Within GGA-PBEsol, CLa3Sc (space group No. 221) (remark: without LO-TO splitting) is found to have a highest zone-center phonon frequency of 144 cm⁻¹.
ordered Si1.5Ge0.5C (space group No. 156) was studied in PET-OMAD-S (machine-learned potential) (remark: without LO-TO splitting), where its highest zone-center phonon frequency equals 866 cm⁻¹.
Within MACE-MPA-0 (machine-learned potential), Ba4Hf5O15Pb (space group No. 123) (remark: without LO-TO splitting) is found to have a highest zone-center phonon frequency of 740 cm⁻¹.
Within PET-OMat-S (machine-learned potential), ZrCr2N3 (space group P-3m1) (remark: without LO-TO splitting) is found to have a highest zone-center phonon frequency of 566 cm⁻¹.
CNbPTi (space group No. 160) was studied in PET-OMat-S (machine-learned potential) (remark: without LO-TO splitting), where its highest zone-center phonon frequency equals 570 cm⁻¹.
Within GGA-PBE, 2D layered cesium antimony iodide (+2.4% biaxial strain in the (0001) plane, other dimensions held) (remark: without LO-TO splitting) is found to have a highest zone-center phonon frequency of 155 cm⁻¹. In the lab, unstrained Cs3Sb2I9 (layered polymorph, P-3m1) shows a highest zone-centre phonon of 166.3 cm⁻¹ (powder, 300 K, Raman spectroscopy).
Within CHGNet 0.3.0 (machine-learned potential), AlB2-type yttrium diboride (remark: without LO-TO splitting) is found to have a highest zone-center phonon frequency of 423 cm⁻¹.
Within PET-OMat-S (machine-learned potential), ordered FeW0.5Mo0.5O4 (space group No. 3) (remark: without LO-TO splitting) is found to have a highest zone-center phonon frequency of 838 cm⁻¹.
Within GGA-PBEsol, HfSiO4 (hafnium silicate) (space group No. 216) (remark: without LO-TO splitting) is found to have a highest zone-center phonon frequency of 1062 cm⁻¹. As measured, HfSiO4 (I41/amd) has a highest zone-centre phonon of 1018 cm⁻¹ (Raman spectroscopy).
ordered Sn0.25Si0.75 (space group No. 42) (+5.4% shear strain between [100] and [001]) was studied in PET-MAD-S 1.6 (machine-learned potential) (remark: without LO-TO splitting), where its highest zone-center phonon frequency equals 462 cm⁻¹.
ordered In0.5Ga0.5S (space group No. 187) (on the lattice of InGaSe2) was studied in PET-OMat-S+D3(BJ) (machine-learned potential) (remark: without LO-TO splitting), where its highest zone-center phonon frequency equals 298 cm⁻¹.
Within GGA-PBEsol, CaMg2AsBi (space group P3m1) (remark: without LO-TO splitting) is found to have a highest zone-center phonon frequency of 259 cm⁻¹.
Within SevenNet-0 (machine-learned potential), Li2NPZn2 (space group No. 160) (remark: without LO-TO splitting) is found to have a highest zone-center phonon frequency of 471 cm⁻¹.
Within GGA-PBEsol, anatase-type zirconia (+3% biaxial strain in the (001) plane) (remark: without LO-TO splitting) is found to have a highest zone-center phonon frequency of 545 cm⁻¹. Experimentally, unstrained ZrO2 (monoclinic, P21/c) has a highest zone-centre phonon of 757 cm⁻¹ (highest Raman-active mode, Raman spectroscopy).
Within GGA-PBEsol, rock-salt InN (space group Fm-3m) (remark: without LO-TO splitting) is found to have a highest zone-center phonon frequency of 277 cm⁻¹. Experiment gives InN (F-43m) a highest zone-centre phonon of 457 cm⁻¹ (film, Raman scattering).
Within r²SCAN+rVV10, Sb2Se2Te (space group No. 166) (remark: without LO-TO splitting) is found to have a highest zone-center phonon frequency of 196 cm⁻¹.